Compound, Space group, Case, Theory, Volume [A^3/atom], lab value
tellurobismuthite (Bi2Te3), -, 1.5 GPa, r2SCAN+D3(BJ), 33.5, Bi2Te3 (R-3m) at ambient pressure: volume 33.87 Å³/atom (diffraction)
Ga3BNSb3, "Cm, no. 8", -, DFT-LDA, 21.0, -